Computed values

## PbSnO3 (P4mm), on the lattice of PbTiO3
HSE results
calculated lowest direct bandgap: 3.996 eV
experiment: unstrained PbSnO3 (Fd-3m): band gap 2.8 eV (powder, UV-vis diffuse reflectance)

## Sr2BiTaO6 (No. 38), +3% shear strain between [001] and [100]
GGA-PBEsol results
calculated lowest direct bandgap: 1.633 eV

## SnTeO4 (No. 65), at 5 GPa
GW (G0W0@PBE) results
calculated lowest direct bandgap: 2.700 eV

## SnSiO4 (R-3m)
HSE06@PBE results
calculated lowest direct bandgap: 3.506 eV

## neighborite (NaMgF3)
DFT-LDA results
calculated lowest direct bandgap: 6.798 eV

## K2CaC2O6 (R-3m), -1% biaxial strain in the (10-10) plane
PBE0@PBE results
calculated lowest direct bandgap: 7.329 eV

## HfSe2 (No. 122)
HSE06@PBE results
calculated lowest direct bandgap: 3.213 eV
experiment: HfSe2 (1T, P-3m1): smallest direct gap 2.02 eV (reflectivity)

## Al3P2As (Pmm2)
DFT-LDA results
calculated lowest direct bandgap: 1.337 eV